1. rhombohedral perovskite AlLaO3, at 2 GPa: DFT-LDA calculated direct band gap 3.906 eV; vs experimental value: AlLaO3 (perovskite, R-3c) at ambient pressure: band gap 5.6 eV
2. Al2CTe [R3m], -3% uniaxial strain along [1-100]: GGA-PBEsol ΔE vs. the undeformed cell 7.070 meV/atom, axial stress under uniaxial loading (tensile positive) -3.811 GPa
3. rhombohedral AlIn6P5As2 [No. 160]: GGA-PBEsol hole effective mass (harmonic mean over directions) 0.101 m0
4. monoclinic Sn2Co2CuAg3 [No. 6], on the lattice of Ag3CuPd2Sn2: DFT-LDA magnetic moment 0.16 μB/atom
5. tetragonal PbBa2GeO6 [No. 123]: MACE-MPA-0 (machine-learned potential) K0 119 GPa
6. EuAgBi [P63/mmc], +1% biaxial strain in the (0001) plane: PET-OMat-S (machine-learned potential) V/N 29.3 Å³ per atom; vs experimental value: unstrained EuAgBi (P63/mmc): volume 27.94 Å³/atom (diffraction)
7. orthorhombic Cu2InKO4 [No. 38]: GGA-PBEsol V/N 12.8 Å³ per atom
8. monoclinic MnSbSe2I [No. 12], no spin: GGA-PBEsol V/N 22.2 Å³ per atom; vs experimental value: MnSbSe2I (C2/m): volume 27.15 Å³/atom (153 K, diffraction)
9. PtNiCu2Al4 [Pmmm], -2% biaxial strain in the (001) plane: GGA-PBE a-axis lattice constant 2.944 angstrom, unit-cell parameter b 5.808 angstrom, c lattice constant 6.202 angstrom, crystal density 7.654 g/cm³, average distance from each atom to its closest neighbor 2.558 angstrom, shortest Al–neighbor distance in the first coordination shell 2.531 angstrom
10. trigonal BaCu2GeO4 [No. 164]: GGA-PBE V/N 17.5 Å³ per atom
11. tetragonal In3As2Sb [No. 119]: HSE03 calculated band gap Eg 0.00 eV
12. tetragonal MoVSe5 [No. 107]: revPBE (remark: doubtful: it includes the strain energy of another functional's geometry) formation energy -0.03 eV/atom
13. NiMn [R-3m], -1.5% biaxial strain in the (0001) plane: MEAM (force field) V/N 11.5 Å³ per atom; vs experimental value: unstrained NiMn (P4/mmm): volume 11.89 Å³/atom (diffraction)
14. orthorhombic Nb2PbCaO6 [No. 38]: MACE-MPA-0 (machine-learned potential) V/N 13.4 Å³ per atom
15. hexagonal K2Se [No. 194]: GLLB-SC calculated direct band gap 4.807 eV
16. tetragonal PdIrGe [No. 129]: rSCAN mean density of states in a window of roughly ±0.2 eV centred on EF 0.622 states/eV per atom
17. wurtzite ZnS: DFT-LDA V/N 18.7 Å³ per atom; vs experimental value: volume 19.81 Å³/atom (diffraction)
18. cubic Se [No. 221], +3.6% biaxial strain in the (001) plane: GGA-PBEsol crystal density 5.755 g/cm³, average distance from each atom to its closest neighbor 2.736 angstrom, shortest Se–neighbor distance in the first coordination shell 2.736 angstrom, distance from selenium to the furthest atom in its first coordination sphere 2.886 angstrom, out-of-plane strain normal to (001) -1.799 %; vs experimental value: unstrained Se (phase not stated): density 4.79 g/cm³ (one of several solid forms)
19. LiCuH2 [P4/mmm]: r²SCAN V/N 7.9 Å³ per atom
20. W3MoSe5Te3 [P3m1], -0.5% biaxial strain in the (0001) plane: rev-vdW-DF2 V/N 22.2 Å³ per atom
21. tetragonal SnSiO4 [No. 88]: optB88-vdW V/N 10.3 Å³ per atom
22. orthorhombic SnPbPF [No. 38]: GGA-PBEsol formation energy -0.61 eV/atom
23. rhombohedral In2PAs [No. 160]: MACE-MPA-0 (machine-learned potential) V/N 28.1 Å³ per atom
24. MoS2, 2D sheet, +1.6% uniaxial strain in its plane, at right angles to a shortest lattice vector, other dimensions held: GGA-PBEsol lowest q = 0 optical phonon frequency ν_opt (minus sign if imaginary) 282.8 1/cm
25. tetragonal ScGeSbTe4 [No. 119]: GGA-PBEsol V/N 29.5 Å³ per atom
26. cubic PtTiSi [No. 216]: r²SCAN formation energy -1.04 eV/atom
27. monoclinic Al3InO6 [No. 8], +2.4% biaxial strain in the (010) plane, other dimensions held: r²SCAN average distance from each atom to its closest neighbor 1.837 angstrom, shortest O–neighbor distance in the first coordination shell 1.759 angstrom, distance from oxygen to the furthest atom in its first coordination sphere 2.206 angstrom
28. Bi2MnTe4, 2D sheet, +1.6% biaxial strain in its plane: HSE (remark: doubtful: the step to a band edge, which was taken from another method's bands, may not hold here) calculated band gap Eg 1.34 eV
29. Si6CGe5 [P3m1], +0.8% biaxial strain in the (0001) plane: GGA-PBE V/N 20.4 Å³ per atom
30. trigonal Cd3MgO4 [No. 156]: DFT-LDA (remark: doubtful: the gap is so narrow that the bands may be crossed or inverted) calculated band gap Eg 0.07 eV
31. LiCuCl2 [R-3m], at 12 GPa: DFT-LDA calculated band gap Eg 2.62 eV
32. tetragonal NiIrSi4 [No. 123]: DFT-LDA mean density of states in a window of roughly ±0.2 eV centred on EF 0.177 states/eV per atom